With PET-OMat-S (machine-learned potential), we obtain for anatase-type SnO₂ a volume of 14 Å³ per atom. Experimentally, SnO2 (P42/mnm) has a volume of 11.91 Å³/atom (diffraction). Calculations on CaZnAsN (P4/nmm, #129) with r2SCAN+SOC yield a density of states within about 0.2 eV of the Fermi level of 0.147 states/eV per atom. With HSE06 hybrid DFT, we obtain for La₂CuSbS₅ (Ima2, #46) a calculated smallest direct gap of 2.596 eV. Experiment gives it a band gap of 2.06 eV. Calculations on SnZr₃STe₇ (P3m1, #156) with r2SCAN+rVV10 yield a density of 5.982 g/cm³, a mean distance to the nearest neighbour of 2.858 Å, a lattice constant a of 3.977 Å, a lattice constant c of 26.70 Å and a mean distance from the Sn site to its 6 nearest neighbours of 2.915 Å. Calculations on Pb2Mg2S3Se (Pmm2) with WC yield a volume of 29 Å³ per atom. Calculations on AgGaCl₄ (I4̄, #82) with DFT-LDA (remark: doubtful: it relaxed to a cell whose proportions differ from the given one's by over 8%) yield a volume of 25 Å³ per atom. With MACE-MPA-0 (machine-learned potential), we obtain for TaIrPdNi (I4̄m2, #119) (remark: without LO-TO splitting) a highest zone-center phonon of 191 cm⁻¹. With HSE06 hybrid DFT, we obtain for HfPtNiZn (F4̄3m, #216) (+1% biaxial strain parallel to (111)) a volume of 15 Å³ per atom. With BEEF-vdW, we obtain for Ti₂Co (I4/mcm, #140) a density of states within about 0.2 eV of the Fermi level of 1.472 states/eV per atom. With HSE06 hybrid DFT, we obtain for Cd₃Zn₃S₂Se₄ (P3m1, #156) (uniaxial strain ∥ [11̄00]: -0.8%) a calculated band gap of 1.8 eV. With MACE-MPA-0+D3(BJ) (machine-learned potential), we obtain for LuZn2SbSO5 (P1) a bulk modulus of 144 GPa. Calculations on Mg₂CdZnSe₄ (P3m1, #156) with r2SCAN meta-GGA yield an electron effective mass of 0.16 electron masses. Calculations on RuCoAl (Cmcm, #63) (+0.8% biaxial strain parallel to (001)) with PBEsol+DMFT yield a largest lasting moment of a d shell in the paramagnet of 1.196 μB, a largest instantaneous moment of a d shell of 1.741 μB and a mass enhancement of the quasiparticles of 2.708. Calculations on LaVO₄ (Pban, #50) with SOGGA yield a calculated band gap of 2.5 eV. In experiments on LaVO4 (monoclinic monazite, P21/c), the band gap is 3.5 eV (powder). With PBEsol+D3(BJ), we obtain for Mg₂Zn₂S₂SeTe (Pm, #6) a volume of 23 Å³ per atom. Calculations on YPd₅Ga (P4/mmm, #123) (same cell size and shape as YPd₅Si) with HSE06 hybrid DFT yield a calculated band gap of 0.0 eV.